crystal & space group & case & functional & remark & result & lab value \\
\hline
HfSn3O6 & P4/mmm & at 4 GPa & optB88-vdW & - & V/N 13.7 Å^3/atom & - \\
HfLi8O6 & R-3, No. 148 & under biaxial strain of +1.6% in the (0001) plane & LDA (VWN) & doubtful: it includes the strain energy of another functional's geometry & strain energy 8.571 meV per atom & - \\
zirconium chloride & P2/c, No. 13 & under biaxial strain of +0.75% in the (010) plane & PET-OMat-S+D3(BJ) (machine-learned potential) & - & V/N 27.9 Å^3/atom & unstrained ZrCl4 (P2/c): volume = 27.82 Å³/atom (diffraction) \\
MgMnSe2 & P-4m2, No. 115 & - & SevenNet-0+D3(BJ) (machine-learned potential) & - & Voigt–Reuss–Hill shear modulus 11.08 GPa; Hill-averaged Young's modulus 30.76 GPa; ω_max(Γ) of the simulation cell 254.8 cm⁻¹; Poisson's ratio (Voigt–Reuss–Hill average) 0.388; polycrystalline longitudinal sound velocity 3.954 km/s; v_t (polycrystal) 1.690 km/s & - \\
Ir3Ni2Si10 & I4/mmm, No. 139 & - & LAK & - & V/N 14.5 Å^3/atom & - \\
Co4GeSi3 & R3 & - & LDA & - & enthalpy of formation -0.65 eV/atom & - \\
lithium oxide chloride & Pm-3m, No. 221 & - & GGA-PBEsol & without LO-TO splitting & ω_max(Γ) 562 cm⁻¹ & - \\
AlAsInSb & R3m, No. 160 & - & PBE+D3(BJ) & - & V/N 29.2 Å^3/atom & - \\